Calculated properties

Compound & Space group & System & observed & Method & Remark & Result \\
\hline
V2AlC MAX phase & - & - & shear modulus = 116 GPa (polycrystal, ultrasonic speeds of sound), Young's modulus = 277 GPa (polycrystal, sound velocity) & DFT (PBEsol) & - & shear modulus 142 GPa; Young's modulus 338 GPa \\
TaCoSi & Pnma, no. 62 & - & - & DFT (r2SCAN) & - & root-mean-square Fermi velocity 2.23 10⁵ m/s; plasma frequency along a 1.18 eV; plasma frequency along b 1.75 eV; plasma frequency along c 1.45 eV \\
SmMnO3 & Pnma, no. 62 & neutral vacancy on the O sublattice & - & DFT (r2SCAN) & 4f moments left out & change of the net moment by a vacancy 0.00 μB \\
Sr2RhO3 & Immm, no. 71 & B in an interstitial position & - & DFT (r2SCAN) & sensitive to the k-mesh, may include the filling of a band & binding energy of one added B atom 0.04 eV \\
SrCaSi(0 0 1) surface & Pnma, no. 62 & - & - & r²SCAN+rVV10 & about 0.4 eV more on a face of like energy & semilocal electron affinity 1.90 eV; semilocal ionisation energy 2.56 eV \\
2H-VS2 & - & orbitals: S V & - & the single-layer tool (HSE06, on r²SCAN+rVV10's structure) & - & band gap of a free layer in HSE06 0.91 eV \\
half-Heusler MnCoSb & F-43m & neutral Co vacancy & - & DFT (r2SCAN) & - & change of the net moment by a vacancy 1.34 μB \\
Ba2Hf3O8 & C2/m, no. 12 & - & - & DFT (r2SCAN) & - & energy of formation -3.58 eV per atom \\